First-principles data

- wulfenite (MoPbO$_4$) (No. 88): HSE06 volume 15.1 Å³ per atom; vs measured: volume 14.88 Å³/atom (diffraction)
- SnSO$_5$ (No. 15): MACE-MPA-0 (machine-learned potential) volume 13.9 Å³ per atom
- β-Sn (I41/amd): MS2 volume 26.6 Å³ per atom; vs measured: volume 27.05 Å³/atom (diffraction)
- Y$_5$LaP$_6$ (No. 12): PBEsol volume 22.8 Å³ per atom
- InCuAg$_3$ (No. 62): PBEsol volume 16.5 Å³ per atom
- NiCoTiZrGe$_2$ (No. 6): r2SCAN volume 14.6 Å³ per atom
- Pt$_2$Mg$_5$ (No. 15): SevenNet-l3i5 (machine-learned potential) volume 19.6 Å³ per atom
- ordered Cd$_{0.8}$Zn$_{0.2}$S$_{0.2}$Te$_{0.2}$Se$_{0.6}$ (No. 5): Stillinger-Weber (force field) volume 27.2 Å³ per atom
- RuHfSb (No. 216): r²SCAN+SOC volume 20.7 Å³ per atom
- ordered ZnSn$_{0.25}$Si$_{0.75}$P$_2$ (No. 5): HSE06 volume 19.9 Å³ per atom
- AlSe (No. 186): BLYP+D3(BJ) volume 24.6 Å³ per atom
- V$_2$FeBaAgNaO$_8$ (No. 156): PBEsol volume 12.6 Å³ per atom
- Ca$_6$SeTe$_4$S (No. 12): PBEsol volume 28.7 Å³ per atom
- In$_4$CdSb$_4$S (No. 160): SevenNet-0 (machine-learned potential) volume 34.6 Å³ per atom
- Ni$_5$Ta (No. 2): r2SCAN volume 11.5 Å³ per atom
- Zn$_2$Pd$_4$Ca (No. 139): PET-OMAD-S (machine-learned potential) volume 16.0 Å³ per atom
- HfPdCo$_5$Ge$_4$ (No. 38): HISS volume 12.8 Å³ per atom
- Cs2SnBr2Cl2I2 (Fmmm): r2SCAN volume 38.6 Å³ per atom
- PbO (No. 225): SevenNet-0 (machine-learned potential) volume 18.4 Å³ per atom; vs measured: PbO (P4/nmm): volume 19.84 Å³/atom (diffraction)
- FrYS2 (R-3m): PBEsol volume 28.7 Å³ per atom
- Be6SeS5 (P31m): HSE06+D3 volume 16.2 Å³ per atom
- MnFe$_2$ (No. 164): r2SCAN volume 11.2 Å³ per atom
- CsRbI2Cl12 (R-3m): LDA volume 27.3 Å³ per atom
- IrMo (No. 123): MACE-MPA-0 (machine-learned potential) volume 15.0 Å³ per atom; vs measured: IrMo (Pmma): volume 14.64 Å³/atom (diffraction)